Computed values

orthorhombic Zr$_4$C$_3$O (010) (space group Cmmm) | DFT (r2SCAN) | specific surface energy 1.65 J m⁻²
diamond cubic Si | hybrid DFT (HSE06) | calculated minimum direct band gap 3.31 eV | density 2.32 g/cm³ | decomposition energy ΔE$_d$ (compound minus competing phases) 0 meV atom⁻¹ [experiment: smallest direct gap = 3.4 eV (300 K), density = 2.33 g/cm³ (cubic, 298 K)]
orthorhombic LiTeBr$_4$ (131) (space group Cccm) | r2SCAN+rVV10 | specific surface energy 0.25 J m⁻²
tetragonal Sm$_2$O$_2$Te (space group I4/mmm) | DFT (r2SCAN) | volume per atom 20.4 A^3/atom [experiment: volume = 20.23 Å³/atom (diffraction)]
tetragonal ZnAl$_2$GeN$_4$ (space group I$\bar{4}$2m) | hybrid DFT (HSE06) | volume per atom 10.8 A^3/atom
triclinic La$_4$AuSi$_5$O$_{18}$ (space group P1) | DFT (r2SCAN) | volume per atom 14.4 A^3/atom
wurtzite-stannite Cu$_2$ZnSiSe$_4$ | DFT (r2SCAN) | density 5.28 g/cm³ | decomposition energy ΔE$_d$ (compound minus competing phases) 2 meV atom⁻¹ | cohesive energy E$_c$ 3.50 eV per atom [experiment: density = 5.25 g/cm³]
ZrP (space group Fm-3m) | r2SCAN+rVV10 | net magnetization 0.00 μB/atom
PtGaO4 (space group Cmmm) | DFT (r2SCAN) | formation enthalpy -1.13 eV per atom
tetragonal MgGaAlSe$_4$ (211) (space group I$\bar{4}$) | DFT (r2SCAN) | specific surface energy 0.57 J m⁻²
hexagonal Ni$_2$TiSi (0001) (space group P6$_3$/mmc) | RPBE | DFT-RPBE adsorption energy E$_{ads}$ of H -0.72 eV
rhombohedral Ba$_2$LuBiO$_6$ (space group R$\bar{3}$) | r2SCAN+rVV10 | density 8.17 g/cm³ | decomposition energy ΔE$_d$ (compound minus competing phases) -107 meV atom⁻¹ | cohesive energy E$_c$ 5.62 eV per atom
Tl2Cd5Se8 (space group I-4m2), neutral Se vacancy | r2SCAN+rVV10 | change in net magnetic moment per vacancy 0.00 Bohr magnetons
triclinic Sr$_7$Ti$_6$Ir$_2$NbO$_{24}$ (space group P1) | DFT (r2SCAN) | shear modulus 83 GPa | Young modulus 214 GPa
tetragonal Hf$_4$NbC$_4$ (space group I4/m) | DFT (r2SCAN) | net magnetization 0.00 μB/atom
rhombohedral CaGa (space group R$\bar{3}$m) | DFT (r2SCAN) | density 3.09 g/cm³ | decomposition energy ΔE$_d$ (compound minus competing phases) 78 meV atom⁻¹ | cohesive energy E$_c$ 2.92 eV per atom | density of states at the Fermi level 0.39 per eV per atom